{"compound": "Fe4GeAs3Te4", "space_group": "P1", "method": "r²SCAN", "largest atomic moment [μB]": 0.93, "magnetisation [T]": 0.05, "size of the spin polarisation at Fermi level [%]": 1, "lead of parallel spins over the best other order [meV per magnetic atom]": -28}
{"compound": "Mn3Pd6Pb", "space_group": "C2/m", "method": "r²SCAN", "largest atomic moment [μB]": 4.19, "magnetisation [T]": 0.00, "size of the spin polarisation at Fermi level [%]": 34, "lead of parallel spins over the best other order [meV per magnetic atom]": -148}
{"compound": "La2Mn3RhP4", "space_group": "P-4m2", "method": "r²SCAN", "remark": "the magnetic order is undecided", "largest atomic moment [μB]": 3.52, "magnetisation [T]": 0.24, "size of the spin polarisation at Fermi level [%]": 29}
{"compound": "W2O7", "space_group": "I-4", "method": "r²SCAN", "remark": "the magnetic order is undecided", "largest atomic moment [μB]": 0.57, "magnetisation [T]": 0.09, "lead of parallel spins over the best other order [meV per magnetic atom]": 0.0}
{"compound": "CaBi30TcSe40S8", "space_group": "P1", "method": "r2SCAN+rVV10", "remark": "the magnetic order is undecided", "largest atomic moment [μB]": 2.01, "magnetisation [T]": 0.01, "lead of parallel spins over the best other order [meV per magnetic atom]": 0.0}
{"compound": "MnNi", "space_group": "Imma", "method": "r²SCAN", "largest atomic moment [μB]": 3.76, "magnetisation [T]": 0.00, "size of the spin polarisation at Fermi level [%]": 0.00, "lead of parallel spins over the best other order [meV per magnetic atom]": -10}
{"compound": "CaGd7Al7SiO24", "space_group": "P1", "method": "r²SCAN", "remark": "the magnetic order is undecided", "largest atomic moment [μB]": 6.87, "magnetisation [T]": 0.20, "lead of parallel spins over the best other order [meV per magnetic atom]": -2}
{"compound": "CuMg15Ni16O32", "space_group": "I4/mmm", "method": "r2SCAN+U", "remark": "the magnetic order is undecided", "largest atomic moment [μB]": 1.65, "magnetisation [T]": 0.02, "lead of parallel spins over the best other order [meV per magnetic atom]": -119}
{"compound": "KLuCu3Ni3(P2O7)4", "space_group": "P2", "method": "r2SCAN+U", "largest atomic moment [μB]": 1.74, "magnetisation [T]": 0.00, "lead of parallel spins over the best other order [meV per magnetic atom]": -7}
{"compound": "CoPt3Al4", "space_group": "Im-3m", "method": "r²SCAN", "largest atomic moment [μB]": 1.55, "magnetisation [T]": 0.17, "size of the spin polarisation at Fermi level [%]": 7, "lead of parallel spins over the best other order [meV per magnetic atom]": 10}
{"compound": "Pd2AlO6", "space_group": "Cmmm", "method": "r²SCAN", "largest atomic moment [μB]": 0.15, "magnetisation [T]": 0.12, "size of the spin polarisation at Fermi level [%]": 57, "lead of parallel spins over the best other order [meV per magnetic atom]": 8}
{"compound": "K3Mo4O12", "space_group": "R-3", "method": "HSE", "largest atomic moment [μB]": 1.59, "magnetisation [T]": 0.10}
{"compound": "CeGdN2", "space_group": "R-3m", "method": "r²SCAN", "remark": "the magnetic order is undecided", "largest atomic moment [μB]": 6.93, "magnetisation [T]": 1.17, "size of the spin polarisation at Fermi level [%]": 63, "lead of parallel spins over the best other order [meV per magnetic atom]": -2}
{"compound": "CuMgTeSe3O10", "space_group": "P1", "method": "r2SCAN+rVV10", "largest atomic moment [μB]": 0.65, "magnetisation [T]": 0.00, "lead of parallel spins over the best other order [meV per magnetic atom]": -3}
{"compound": "Fe2AlB2", "space_group": "Pbam", "method": "r²SCAN", "largest atomic moment [μB]": 1.58, "magnetisation [T]": 0.78, "size of the spin polarisation at Fermi level [%]": 73, "lead of parallel spins over the best other order [meV per magnetic atom]": 15, "lab value": "Fe2AlB2 (orthorhombic Fe2AlB2 type, Cmmm): saturation moment per atom 0.5 μB (powder, SQUID magnetometry); Fe2AlB2 (Cmmm): ordered moment 1.19 μB (powder, for Fe, 2 K, saturation magnetization per Fe atom)"}
{"compound": "LiCo3GeO8", "space_group": "R-3m", "method": "r²SCAN", "remark": "the magnetic order is undecided", "largest atomic moment [μB]": 0.53, "magnetisation [T]": 0.18, "size of the spin polarisation at Fermi level [%]": 100, "lead of parallel spins over the best other order [meV per magnetic atom]": 0.0}
{"compound": "ThFeSn", "space_group": "F-43m", "method": "r²SCAN", "largest atomic moment [μB]": 2.30, "magnetisation [T]": 0.00, "lead of parallel spins over the best other order [meV per magnetic atom]": -120}
{"compound": "W7Fe12Ga6", "space_group": "R-3m", "method": "r²SCAN", "largest atomic moment [μB]": 2.63, "magnetisation [T]": 0.97, "size of the spin polarisation at Fermi level [%]": 13, "lead of parallel spins over the best other order [meV per magnetic atom]": 75}
{"compound": "(H3O)PbFe5(HSO4)6(SO4)6", "space_group": "P1", "method": "r2SCAN+U", "remark": "the magnetic order is undecided", "largest atomic moment [μB]": 4.06, "magnetisation [T]": 0.06, "lead of parallel spins over the best other order [meV per magnetic atom]": -4}
{"compound": "Ba4La2Cu5TaO14", "space_group": "P4/mbm", "method": "r²SCAN", "largest atomic moment [μB]": 0.50, "magnetisation [T]": 0.00, "size of the spin polarisation at Fermi level [%]": 0.00, "lead of parallel spins over the best other order [meV per magnetic atom]": -63}
{"compound": "Ti2Fe4SnSi", "space_group": "P4/mmm", "method": "r²SCAN", "largest atomic moment [μB]": 0.07, "magnetisation [T]": 0.00}
{"compound": "rutile MoO2", "space_group": "P42/mnm", "method": "r2SCAN+U", "largest atomic moment [μB]": 1.24, "magnetisation [T]": 0.67, "size of the spin polarisation at Fermi level [%]": 100, "lead of parallel spins over the best other order [meV per magnetic atom]": 95}
{"compound": "Fe5Co4", "space_group": "I4/mmm", "method": "r²SCAN", "largest atomic moment [μB]": 3.02, "magnetisation [T]": 2.44, "size of the spin polarisation at Fermi level [%]": 40, "lead of parallel spins over the best other order [meV per magnetic atom]": 207}
{"compound": "La2NdCuAl2O9", "space_group": "C2/c", "method": "r²SCAN", "remark": "4f moments left out", "largest atomic moment [μB]": 0.82, "magnetisation [T]": 0.00, "lead of parallel spins over the best other order [meV per magnetic atom]": -165}